## sillimanite (Al2SiO5) (Pnma), In substituting for Al (4-fold site), 1 in 8
PBEsol results
lattice constant a: 7.703 Å
lattice constant b: 5.855 Å
lattice constant c: 7.620 Å
mean distance from the doped site to its 4 nearest neighbours: 1.993 Å
change in volume per atom: 2.612 %

## PtPdSi2 (platinum palladium silicide) (Pmc2_1)
vdW-DF-cx results
computed band gap: 0.00 eV

## TiV3Al2C2 (titanium vanadium aluminum carbide) (P3m1), Ga incorporated on the Al sublattice (next to 6 Al and 6 V), site fraction 1/8
LDA results
remark: doubtful: it includes the strain energy of another functional's geometry
substitution energy: -0.08 eV

## A15 Nb3Ga (Pm-3n), Cd incorporated on the Ga sublattice, x_Cd = 25%
PBEsol results
density of states within about 0.4 eV of the Fermi level: 1.205 states/eV per atom

## AuSb2GaTe5 (P3m1), neutral Ga vacancy, periodic cell with 36 atoms
rVV10 results
density of states within about 0.4 eV of the Fermi level: 0.505 states/eV per atom

## Ge3Sn (P3m1), neutral interstitial Sn, 32-atom simulation cell, Ge-rich chemical potentials
RPBE results
remark: doubtful: it includes the strain energy of another functional's geometry
formation energy: 1.04 eV

## HfZr4N5 (Immm), (010) surface, 6.8 Å film
PBEsol results
work function: 2.24 eV

## Li3FeN2 (C2/c), Ag substituting for Li (next to 2 Fe, 4 Li and 4 N), 1 in 12
PBE results
lattice constant a: 6.886 Å
lattice constant b: 9.686 Å
lattice constant c: 4.733 Å
mean distance from the doped site to its 10 nearest neighbours: 2.408 Å
change in volume per atom: 6.494 %

## Pd2Pt4Ge3 (palladium platinum germanide) (Amm2), (010) facet, slab thickness = 11.5 Å
PBE results
remark: doubtful: the k-mesh, or the interpolation on it, may be too coarse
density of states within about 0.2 eV of the Fermi level: 0.335 states/eV per atom

## Sb2SeSTe (P2/m), Pb incorporated on the Sb sublattice (next to 2 S, 1 Se and 3 Te), site fraction 1/16
PBE+D3(BJ) results
lattice constant a: 7.053 Å
lattice constant b: 4.057 Å
lattice constant c: 9.742 Å
mean distance from the doped site to its 6 nearest neighbours: 3.080 Å
change in volume per atom: 0.017 %

## GaAl5P6 (C222), Si substituting for Al (site 3 of 3), 20% Si
PBE results
lattice constant a: 5.533 Å
lattice constant b: 16.27 Å
lattice constant c: 5.433 Å
mean distance from the doped site to its 4 nearest neighbours: 2.307 Å
change in volume per atom: -2.292 %

## In6Ga2Se6TeS, sheet
r²SCAN results
remark: doubtful
ionization energy: 6.02 eV

## BaHg (Pm-3m), Al substituting for Hg, 1 in 16
PBE results
lattice constant a: 4.206 Å
mean distance from the doped site to its 8 nearest neighbours: 3.617 Å
change in volume per atom: -0.244 %

## iron monoboride(001) (Pnma), slab thickness = 4.0 Å
PBEsol results
magnetic moment: 0.98 μB per atom

## Ca4In4SbAs3 (R3m), neutral Ca vacancy (site 2 of 2), 24-atom supercell, elemental reference states
PET-OMat-S (machine-learned potential) results
formation energy: 2.62 eV

## ditantalum pentoxide (Cmmm), neutral O vacancy (site 1 of 3), periodic cell with 28 atoms
r²SCAN results
remark: doubtful: the moment doesn't fit the electron count, so bands are partly filled on this k-mesh
computed widest gap near the Fermi level: 2.162 eV
computed gap between filled and empty levels: 0.000 eV
observed: undoped Ta2O5 (Amm2): band gap 4.0 eV (powder, diffuse reflectance)

## Si2CGe(11-20) (R3m), slab thickness = 5.1 Å
LDA results
work function: 4.96 eV

## WMoSe4 (tungsten molybdenum selenide) (P-6m2), neutral W on the Mo site, 24-atom supercell, elemental reference states
PET-OMat-S+D3(BJ) (machine-learned potential) results
formation energy: 0.39 eV

## Ge2SiN4 (Pm), O incorporated on the N sublattice (site 2 of 8), x_O = 12.5%
PBEsol results
lattice constant a: 8.027 Å
lattice constant b: 3.026 Å
lattice constant c: 8.252 Å
mean distance from the doped site to its 3 nearest neighbours: 1.997 Å
change in volume per atom: 3.391 %

## SnSiGe2(11-20) (R3m), 8.2 Å film with H-terminated surfaces
PBE+D3(BJ) results
remark: doubtful: it includes the strain energy of another functional's geometry
surface energy relative to the bulk and H2 molecules: 0.386 J/m²

## C15 ZrMo2 (Fd-3m), neutral Zr vacancy, 24-atom cell, Zr-rich
PET-MAD-S 1.6 (machine-learned potential) results
formation energy: 4.28 eV

## TiWC2 (titanium tungsten carbide) (R-3m), (11-20) facet, slab thickness = 4.5 Å
r²SCAN+rVV10 results
work function: 4.29 eV

## WC-type niobium(III) nitride(11-20) (P-6m2), slab thickness = 4.4 Å
PBEsol results
work function: 3.88 eV
observed: NbN (phase not stated): work function 3.92 eV

## Pt-Cu compound PtCu5 (C2/m), (100) facet, slab thickness = 12.9 Å
PBEsol results
remark: doubtful: it includes the strain energy of another functional's geometry
surface energy: 1.64 J/m²